Computed values

According to PBEsol, LiAg4F5 in I4/m has a ΔEf of -1.29 eV/atom.

At the MACE-MPA-0 (machine-learned potential) level, La₂NCl in R3̄m shows a V/N of 21.9 Å³ per atom.

At the LDA level, In₂O₃ in C2/m shows a V/N of 13.0 Å³ per atom. In experiments on In2O3 (R-3c), the volume is 12.61 Å³/atom (diffraction).

According to r2SCAN, TiAgCo4 in F-43m (remark: doubtful) has a ΔEf of -0.05 eV/atom.

At the r2SCAN level, Ti₃MoSi₂ in Fmm2 shows a V/N of 15.0 Å³ per atom.

According to rVV10, GaCl₃ in R3̄ (at 3 GPa) (remark: without LO-TO splitting) has a top zone-centre optical mode of 308 1/cm.

At the PET-OMat-S (machine-learned potential) level, V₂NiSi₂ in P4/mbm shows a stiffness matrix element C44 of 134.3 GPa, a Poisson's ratio (Hill) of 0.271, a longitudinal wave velocity of the polycrystalline aggregate of 7.273 km s⁻¹, a polycrystalline shear wave velocity of 4.074 km s⁻¹ and a Debye temperature (elastic) of 578.1 K.

At the r2SCAN level, In₂Ga₂PSbN₂ in Pm shows an average distance d_avg from N to the 4 nearest atoms of 2.137 Å.

At the PBEsol level, BaMoO₄ in Cmcm shows a polarization-averaged long-wavelength refractive index of 1.790.

According to r²SCAN+D3(BJ), HfZrTiSe₆ in P312 (at 0.5 GPa) (remark: without LO-TO splitting) has a top zone-centre optical mode of 263 1/cm.

According to r2SCAN, Zr₄RhCu in Cmmm has a ρ of 7.622 g/cc, an average nearest-neighbor distance of 2.848 Å, an a of 4.633 Å, a unit-cell parameter b of 10.78 Å, a c-axis lattice parameter of 4.635 Å and an average distance from the Zr site to its 14 nearest neighbors of 3.142 Å.

At the r2SCAN level, Zr₂Ag₃ in I4/mmm shows a ρ of 8.666 g/cc, an average nearest-neighbor distance of 2.913 Å, an a of 3.490 Å, a c-axis lattice parameter of 15.92 Å and an average distance from the Zr site to its 14 nearest neighbors of 3.142 Å.

At the r2SCAN level, Ni₃Si in Fm3̄m shows a ρ of 8.091 g/cc, an average nearest-neighbor distance of 2.387 Å, an a of 5.514 Å and an average distance from the Ni site to its 8 nearest neighbors of 2.387 Å. In experiments on Ni3Si (Pm-3m), the density is 7.91 g/cm³ (X-ray).

At the EAM (force field) level, ZrGa2-type TiAl₂ shows a V/N of 16.6 Å³ per atom. As measured, it has a volume of 16.09 Å³/atom (diffraction).

According to PBEsol, 2H-BaNiO₃ in P6₃/mmc (+3% biaxial strain in the (0001) plane, other dimensions held) (remark: doubtful) has an ε∞ (isotropic average) of 6.068 and a polarization-averaged long-wavelength refractive index of 2.463.

At the SG4 level, Zn2SeTe in P3m1 shows a Debye temperature (elastic) of 236.1 K.

At the SevenNet-0 (machine-learned potential) level, SrThCl₆ in R3̄ (remark: doubtful: it relaxed to a cell whose proportions differ from the given one's by over 8%) shows a bulk modulus of 5 GPa.

According to mBEEF, AcCuTeO₆ in P312 (+2.4% shear strain between [11-20] and [0001]) has a net spin moment of 0.22 μ_B/atom.

According to MACE-MPA-0 (machine-learned potential), Zr₄NiCu in I422 has a lowest Γ-point phonon frequency excluding acoustic modes (imaginary reported as negative) of 73.76 1/cm.

According to PBEsol, CsLiHgF₆ in P3m1 (remark: doubtful: the average over energy may be far from the value at the Fermi level itself, and can even change the other way) has a density of states within about 0.2 eV of the Fermi energy of 0.861 states/eV per atom.

At the PET-OMat-S (machine-learned potential) level, cubic SnTe (+1% biaxial strain in the (111) plane) shows an elastic strain energy of 1.081 meV/atom and a mean in-plane stress σ∥ (positive = tensile) of 0.488 GPa.

At the r2SCAN level, RaPdO₃ in P6₃mc shows a hole effective mass (harmonic mean over directions) of 1.839 m₀.

According to r²SCAN+SOC, MoB₂ in Pmmn has a density of states within about 0.2 eV of the Fermi energy of 0.190 states/eV per atom.

According to PBEsol, Cs₂Ag₂TiSe₄ in C222 has a lowest Γ-point phonon frequency excluding acoustic modes (imaginary reported as negative) of 28.88 1/cm, an ε∞ (isotropic average) of 5.750 and a polarization-averaged long-wavelength refractive index of 2.398.

At the LDA level, Hf2Te in I4/mmm shows a density of states within about 0.2 eV of the Fermi energy of 0.773 states/eV per atom and a mean Fermi speed of 4.542 10⁵ m/s.

At the r2SCAN level, ordered Mg₀.₂₅Hg₀.₅Zn₀.₂₅Te in Pmm2 shows a ΔEf of -0.49 eV/atom.

At the r2SCAN level, TiTa₂Mo in F4̄3m shows a ρ of 12.38 g/cc, an average nearest-neighbor distance of 2.803 Å, an a of 6.474 Å and an average distance from the Ta site to its 8 nearest neighbors of 2.803 Å.

According to r2SCAN, HfPtAg₂ in I4/mmm has a ΔEf of -0.40 eV/atom.

According to LAK, Ru₃PtCu₂Al₆ in I4mm (remark: doubtful: it includes the strain energy of another functional's geometry) has a mixing energy relative to Ru₂CuAl₃ and Pt₂CuAl₃ in the P4/mmm structure of -30.25 meV/atom.

According to mBEEF, Cd3Te2Cl2 in I213 has an electron effective mass of 0.23 m₀.

According to HSE06, W₂N in P6₃/mmc (+4.5% biaxial strain in the (10-10) plane) has a density of states within about 0.2 eV of the Fermi energy of 0.389 states/eV per atom, an elastic strain energy of 84.90 meV/atom and a mean in-plane stress σ∥ (positive = tensile) of 22.43 GPa.

At the r²SCAN+rVV10 level, TaWSe₂Te₂ in P3m1 shows a lowest Γ-point phonon frequency excluding acoustic modes (imaginary reported as negative) of 19.19 1/cm.